DFT results

Formula & Symmetry & Method & Result & expt. \\
\hline
MoMn2FeB & Cmcm & DFT-r2SCAN & theoretical density 7.51 g/cm³; energy above the convex hull of competing phases 54 meV/atom; cohesive energy 4.78 eV per atom; D(E_F) 0.52 per eV per atom & - \\
Br2In2SrTe2 & P3m1 & r2SCAN+rVV10 & theoretical density 4.81 g/cm³; energy above the convex hull of competing phases 36 meV/atom; cohesive energy 3.43 eV per atom & - \\
HgSc2Se4 & Fd-3m & r2SCAN+rVV10 & bulk modulus 66 GPa & - \\
NaSbZn & P4/nmm & DFT-PBE & average volume per atom 25 Å³/atom & volume 24.61 Å³/atom (diffraction) \\
NiSiTa & Pnma & DFT-r2SCAN & modulus of rigidity 107.9 GPa; E 281 GPa & - \\
AcLaNiO4 & Cmc21 & DFT-r2SCAN & largest site-resolved magnetic moment 1.59 μB; magnetisation μ_0M 0.00 T; min(E_non-FM) − E_FM -3 meV per magnetic atom & - \\
CaCeCsF6 & F-43m & r2SCAN+U & theoretical density 3.72 g/cm³; energy above the convex hull of competing phases 88 meV/atom & - \\
TlI & Fm-3m & DFT-HSE06 & calculated band gap 2.6 eV & TlI (Cmcm): band gap 2.79 eV \\
AuHgIS & Pbcm & r2SCAN+rVV10 & ΔE_f -0.2 eV per atom & - \\
BaK2MnS4 & I-42m & DFT-PBE & average volume per atom 28 Å³/atom & - \\
Eu4CdS5 & I4/m & DFT-PBE & average volume per atom 25 Å³/atom & - \\
B3CSc2 & Pmm2 & r2SCAN+rVV10 & average volume per atom 9 Å³/atom & - \\